Computed values

- nickel titanium trioxide (R32, no. 155), R32 ordering, 88% unlike pairs: r2SCAN (remark: not the ground state) cell volume per atom 10.0 A^3/atom; vs experimental value: NiTiO3 (R-3): volume = 10.11 Å³/atom (diffraction)